Simulation summary

Ba₂ZrTiO₆ [P4/mmm]
functional: r2SCAN+rVV10
theoretical band gap E_g: 2.22 eV
experiment: Ba2ZrTiO6 (alloy, Pm-3m): band gap = 3.3 eV (diffuse reflectance)